First-principles data

According to PBEsol, Sn2Cu3Au3 (Pmmm, No. 47) has a bulk elastic modulus of 128 GPa. At the vdW-DF2 level, BiScIn (P4/nmm, No. 129) (with the lattice vectors of MgScBi) shows a DOS near EF (about ±0.2 eV) of 0.908 states/eV per atom. According to vdW-DF-cx, alpha-HgS has a mean atomic volume of 22.1 Å³ per atom. As measured, it has a volume of 23.55 Å³/atom (diffraction). At the r2SCAN level, W2ZrS2Se4 (P3m1) (remark: doubtful: it includes the strain energy of another functional's geometry) shows an E_f of -0.85 eV/atom. At the r2SCAN level, Mo6Nb (R-3m, No. 166) shows a DOS near EF (about ±0.2 eV) of 0.488 states/eV per atom. According to MS2, Sc3InAlN5 (R3m) has a directional harmonic mean hole mass ⟨1/mh*⟩⁻¹ of 0.611 mₑ. At the LDA level, GaAlLi2K4P4 (I222, No. 23) shows a conduction-band effective mass of 0.63 mₑ. According to PET-OMat-S (machine-learned potential), ZnGaNO (Pca21) (+1.5% uniaxial strain along [100]) has an energy relative to the unstrained structure of 1.656 meV atom⁻¹ and a uniaxial stress σ (positive in tension) of 2.952 GPa. At the LDA level, In2Ni3 (P-3m1, No. 164) shows a DOS near EF (about ±0.2 eV) of 0.809 states/eV per atom. According to SCAN+rVV10, Cd4Sn3S3Se4 (R3m, No. 160) has a DOS near EF (about ±0.4 eV) of 0.071 states/eV per atom. At the optB88-vdW level, CuAgTa (P4/nmm, No. 129) (-0.5% [100] uniaxial strain) shows a mean atomic volume of 16.1 Å³ per atom. At the HSE06 level, VZrSnTe6 (Cm, No. 8) (remark: doubtful: it includes the strain energy of another functional's geometry) shows an E_f of -0.55 eV/atom. At the r2SCAN level, SbCl5 (P6_3/mmc, No. 194) (remark: doubtful) shows a directional harmonic mean hole mass ⟨1/mh*⟩⁻¹ of 4.594 mₑ. According to r2SCAN, Zr3N (P6_322, No. 182) has an E_f of -1.05 eV/atom. According to MACE-MPA-0 (machine-learned potential), GaAl2C (R-3m) has a mean atomic volume of 14.8 Å³ per atom. At the r2SCAN level, MgRb2Po2 (Ibam, No. 72) shows a conduction-band effective mass of 0.20 mₑ. At the r2SCAN level, In2V3Ta3 (I4mm, No. 107) shows an E_f of 0.02 eV/atom. According to PBEsol+SOC, LaZnSi (P-6m2) has a calculated bandgap of 0.00 eV. According to GW (G0W0 from r2SCAN), C10H8N2S2 (P2_1/c, No. 14) has a calculated bandgap of 4.92 eV. At the PET-OMat-S (machine-learned potential) level, CoGe2 (C2/m) shows a mean atomic volume of 14.8 Å³ per atom. At the r2SCAN level, double perovskite Ba2MgWO6 (Fm-3m) shows a mean atomic volume of 13.4 Å³ per atom. Measurements on it find a volume of 13.35 Å³/atom (diffraction). At the r2SCAN level, CuZr6Te2 (P-62m, No. 189) shows an E_f of -0.60 eV/atom. At the PBEsol level, PtIn3 (I4/mmm) (remark: without LO-TO splitting) shows a highest optical phonon frequency at Γ of 151 cm-1. At the rev-vdW-DF2 level, PbS (I4/mmm, No. 139) shows a bulk elastic modulus of 57 GPa. As measured, PbS (Fm-3m) has a bulk modulus of 62 GPa (298 K, adiabatic).